Compound  Symmetry  System  Theory  Remark  Result  lab value
K<sub>2</sub>MnFeF<sub>8</sub>  P2<sub>1</sub>/c, No. 14  -  r²SCAN  -  magnetic moment 0.08 μB per atom  -
GeSi<sub>2</sub>  Cm, No. 8  +1.5% [001] uniaxial strain  PBE  -  volume 21.7 Å³ per atom  -
Ge7Sn  P3m1  +3% biaxial strain in the (0001) plane  PBEsol  -  cell parameter a 4.210 Å; c 13.29 Å; crystallographic density D<sub>x</sub> 5.103 g/cm3; average nearest-neighbor distance 2.507 Å; min. Ge–1NN distance 2.466 Å; maximum first-shell bond length around germanium 2.641 Å  -
ZrS2  Fm-3m  -  MACE-MPA-0 (machine-learned potential)  -  volume 20.5 Å³ per atom  -
CsNC  Amm2, No. 38  -  r²SCAN  -  reciprocal of the direction-averaged inverse hole effective mass 1.990 m₀  -
Mo<sub>2</sub>S<sub>3</sub>Te  -  nanosheet, in-plane ε<sub>xx</sub> = ε<sub>yy</sub> = +3%  SevenNet-0 (machine-learned potential)  -  strain energy per atom 21.76 meV/atom; average in-plane stress (tensile positive) 3.548 N/m  -
zinc-blende InP  F-43m  +0.5% biaxial strain in the (001) plane  PBE  -  crystallographic density D<sub>x</sub> 4.556 g/cm3; average nearest-neighbor distance 2.584 Å; min. In–1NN distance 2.584 Å; maximum first-shell bond length around indium 2.584 Å; out-of-plane strain ε<sub>⊥</sub> for the (001) orientation -0.527 %  unstrained InP (F-43m): density = 4.79 g/cm³ (300 K)
CdMnTe<sub>2</sub>  Cm, No. 8  +3.6% strain along the [010] axis, no transverse cell relaxation  MACE-MPA-0 (machine-learned potential)  -  strain energy per atom 8.637 meV/atom; stress along the uniaxial loading direction (positive for tension) 2.146 GPa  -
cubic caesium lead bromide  Pm-3m, No. 221  -  PET-MAD-S 1.6 (machine-learned potential)  -  volume 41.9 Å³ per atom  volume = 40.45 Å³/atom (diffraction)
SiPb  I-4m2, No. 119  -  SCAN  doubtful: it includes the strain energy of another functional's geometry  formation energy 0.61 eV atom⁻¹  -
CrFe<sub>3</sub>O<sub>6</sub>  R3, No. 146  -  rigid-ion Morse (force field)  without LO-TO splitting  highest optical phonon frequency at Γ 853 cm-1  -
CoAg<sub>2</sub>Al<sub>3</sub>  P3m1, No. 156  (0001)-layered antiferromagnetic order  PBEsol  -  near-Fermi-level density of states (DOS, window half-width ≈ 0.4 eV) 0.594 states/eV per atom; highest spin magnetic moment among all atomic sites 0.944 μB; ΔE vs. the FM-initialized calculation 19.92 meV per Co atom  -
CrTi<sub>2</sub>VC<sub>4</sub>  C2/m, No. 12  (100) in-plane biaxial strain of +1.6%, no out-of-plane cell relaxation  r²SCAN  -  near-Fermi-level density of states (DOS, window half-width ≈ 0.2 eV) 0.490 states/eV per atom; strain energy per atom 10.28 meV/atom; average in-plane stress (σ<sub>xx</sub> + σ<sub>yy</sub>)/2 (tensile > 0) 10.75 GPa  -
titanium disilicide  Fm-3m, No. 225  -  r²SCAN  -  magnetic moment 0.25 μB per atom  -
MoSi2-type AlAu<sub>2</sub>  -  -  AM05  without LO-TO splitting  highest optical phonon frequency at Γ 219 cm-1  -
Sr2Fe2OS2F2  I4/mmm  spins alternating (101) planes  PBE  -  highest spin magnetic moment among all atomic sites 3.007 μB; energy relative to the ferromagnetically initialized state 62.42 meV per Fe atom  Sr2Fe2OS2F2 (I4/mmm): ordered moment = 3.3 μB (for Fe, 12 K, neutron powder diffraction)